DFT results

Q: What does r²SCAN+rVV10 give for the (1 2 1) surface plane of ordered Cs₀.₂₅Rb₀.₇₅CdCl₃ (Pm)?
A: The E_surf is 0.4 J m⁻².

Q: What does r²SCAN+rVV10 give for KYZn₄P₄ (potassium yttrium zinc phosphide) (P3̄m1)?
A: The mean specific surface energy of the Wulff polyhedron is 0.65 J m⁻², the Wulff area fraction of the main facet family is 78 %, the equilibrium morphology flatness is 1.02, the crystal elongation from the Wulff construction is 1, the ECS sphericity is 0.85 and the energy of formation for a particle 5 nanometres in size is -0.614 eV per atom.

Q: What does DFT-r2SCAN give for the (1 1 0) surface plane of Cs₃ScAs₂ (cesium scandium arsenide) (Ibam)?
A: The E_surf is 0.2 J m⁻².

Task: estimate the DFT-HSE06 result for PbZr₂₃Sn₈O₆₄ (lead zirconium tin oxide) (P4̄2m).
Answer: calculated band-gap energy (incl. SOC) 3.89 eV

Q: What does r²SCAN, without spin-orbit coupling, over all directions give for Rh₁₅Ir(BO₃)₁₆ (R3̄)?
A: The m_e* is 2.30 m0.

Q: What does DFT-r2SCAN give for Hf₅PbSnB₈ (hafnium lead tin boride) (P6̄m2)?
A: The V/N is 13 Å3/atom.

Task: estimate the r²SCAN, against HSE06's band edges result for H in an interstitial position (Hᵢ) in KGa₃O₅ (potassium gallium oxide) (Pna2₁).
Answer: position of the defect's donor level below E_CBM 0.14 eV, defect acceptor level above the valence band edge 3.93 eV, min(E_T − E_V, E_C − E_T) for the deepest defect level 0.14 eV and H⁺ interstitial formation energy at the top of the valence band (chemical potential from H₂ gas) -2.57 eV

Task: estimate the DFT-r2SCAN result for MgZn3Pt2O8 (Cmm2).
Answer: magnetic moment 0.0 μ_B/atom

Task: estimate the DFT-r2SCAN result for Na2IrO3 (C2/m) (remark: the magnetic order is undecided).
Answer: magnetic moment 0.0 μ_B/atom

Q: What does r²SCAN+rVV10 give for ordered Cs₀.₅Rb₀.₅SnI₂Br (Pmc2₁)?
A: The formation enthalpy is -1.1 eV per atom.

Q: What does DFT-r2SCAN give for Hf3TaC4 (Pm-3m)?
A: The G is 215 GPa and the Young's modulus (Y) is 510 GPa.

Task: estimate the r²SCAN+rVV10 result for Sr₃GeTe (Pnma).
Answer: V/N 39 Å3/atom

Q: What does DFT-r2SCAN give for the (1 0 1) surface plane of Na-Pd-Sn compound NaPdSn (Pnma) (remark: on (101), C next to Pd, O to Na and Sn)?
A: The r2SCAN final-state (FS) energy of CO₂ split into neighbouring adsorbates is 0.02 eV.

Q: What does r²SCAN+rVV10 give for Mg₂GeTe₂Se₂ (C2)?
A: The formation enthalpy is -0.7 eV per atom.

Q: What does HSEsol give for Cu₁₆Zn₈Si₇PoTe₃₂ (P4̄2m)?
A: The magnetic moment is 0.0 μ_B/atom.

Q: What does r²SCAN+rVV10 give for SrPdO3 (Pnma)?
A: The mass per unit volume is 6.57 g/cm3, the signed distance to the hull of all other phases (positive above) is 42 meV per atom and the atomisation energy per atom is 4.64 eV per atom.

Task: estimate the the study of a defect (r²SCAN+rVV10, against HSE06's band edges) result for H in an interstitial position (Hᵢ) in Hg₃Ge₂₃ (mercury germanide) (Pm3̄n).
Answer: E_form (mid-gap Fermi level, growth conditions favoring the defect) 1.66 eV

Experimentally, Y2Si2O7 (C2/m) has a volume of 12.92 Å³/atom (280 K, diffraction).
Q: What does DFT-PBEsol give for yttrium pyrosilicate (Y₂Si₂O₇) (C2)?
A: The V/N is 12 Å3/atom.

Task: estimate the DFT-r2SCAN result for the (0 1 0) surface plane of Mo-Ga-Al compound MoGaAl (Cmcm) (remark: on (010), next to Mo).
Answer: r2SCAN final-state (FS) energy of H₂ split into neighbouring adsorbates -0.14 eV

Q: What does G0W0@r²SCAN (with r²SCAN's spin-orbit coupling added) give for lead(II) oxide (PbO) (P4/nmm)?
A: The calculated lowest direct energy gap at the G0W0 level including spin–orbit interaction is 3.20 eV and the calculated difference between the direct and fundamental band gaps (G0W0+SOC) is 0.65 eV.

Q: What does DFT-r2SCAN give for the Mn-Al compound MnAl₂ (C2/c) (NSP calculation)?
A: The calculated band gap is 0.0 eV.

Task: estimate the a fit to the RPA's screening (on r²SCAN's bands) result for LuNb₃O₆ (lutetium niobium oxide) (P6₃22).
Answer: range-separation parameter 1.41 Å⁻¹

Task: estimate the r²SCAN+U result for the (0 0 1) surface plane of cobaltic oxide (Co₂O₃) (I4₁/amd) (remark: with the H2O split).
Answer: ΔE_ads(H₂O) at a metal/metalloid cation site -0.86 eV and adsorption energy difference (H₂O minus NH₃) at a metal or metalloid cation site 0.37 eV

Experimentally, YZn (Pm-3m) has a band gap of 0 eV (a metal, no gap).
Q: What does DFT-r2SCAN give for CsCl-type YZn?
A: The calculated band gap is 0.0 eV.